TlInS2-II: calculated and measured properties

Lattice constant a: calculated: DFT-PBEsol 3.842 Å | lab: 3.83 Å (α-NaFeO2 type, normal conditions, quenched high-pressure phase); 3.819 Å (diffraction)
Volume: calculated: r²SCANh 24.13 Å³/atom; DFT-r2SCAN 24.26 Å³/atom; DFT-PBE 25.07 Å³/atom; DFT (LDA) 22.87 Å³/atom; r²SCAN+rVV10 23.8 Å³/atom; PET-MAD-S 1.6 (machine-learned potential) 24.27 Å³/atom; PET-OMAD-S (machine-learned potential) 23.42 Å³/atom; DFT-PBEsol 23.43 Å³/atom; MACE-MPA-0 (machine-learned potential) 24.8 Å³/atom; PET-OMat-S (machine-learned potential) 24.87 Å³/atom; vdW-DF2 27.75 Å³/atom | lab: 23.39 Å³/atom (diffraction)
Lattice constant c: calculated: DFT-PBEsol 21.96 Å | lab: 22.227 Å (diffraction); 22.23 Å (α-NaFeO2 type, 298 K)